Simulation summary

| crystal | symmetry | case | method | magnetization M [μB per atom] | measured |
|---|---|---|---|---|---|
| Fe3NiN | Pm-3m | - | DFT (PBEsol) | 1.51 | saturation moment per atom 1.43 μB (powder) |
| Ba<sub>2</sub>MnFeO<sub>6</sub> | P4/mmm, tetragonal | -0.8% [100] uniaxial strain | DFT (PBEsol) | 0.68 | - |
| TiAl3-type VPd<sub>3</sub> | - | in the TaPd<sub>3</sub> lattice | revTPSS | 0.20 | - |
| Fe<sub>3</sub>CoPtNi | P4mm, tetragonal | - | LDA (VWN) | 1.74 | - |
| Hf<sub>3</sub>Nb<sub>2</sub>Cr<sub>3</sub>N<sub>8</sub> | Pm, monoclinic | (100) biaxial strain, ε = +3% | DFT (PBEsol) | 0.42 | - |
| MnBi<sub>2</sub>Te<sub>4</sub> | R-3m, rhombohedral | - | optB88-vdW | 0.71 | - |
| tetragonal RbK₂MnF₇ | P4/mbm, tetragonal | - | PBE+U | 0.27 | - |
| CrNbCN | R3m, rhombohedral | - | optB88-vdW | 0.46 | - |
| WReSe<sub>4</sub> | P-6m2, hexagonal | - | rev-vdW-DF2 | 0.07 | - |
| CsTiF<sub>3</sub> | Pm-3m, cubic | - | DFT (PBE) | 0.40 | - |
| AlBiFe2O6 | R3 | - | r2SCAN meta-GGA | 0.00 | - |
| NaLiMn<sub>2</sub>O<sub>4</sub> | P2, monoclinic | -1% [001] uniaxial strain | DFT (PBEsol) | 0.00 | - |
| RbTlCrF6 | Imma | - | PBE+U | 0.31 | - |
| FePtNi6 | Cmcm | - | vdW-DF | 0.85 | - |
| TiBr3 | - | sheet | MS2 | 0.25 | - |
| MoSn2S6 | C2/m | - | DFT-LDA | 0.00 | - |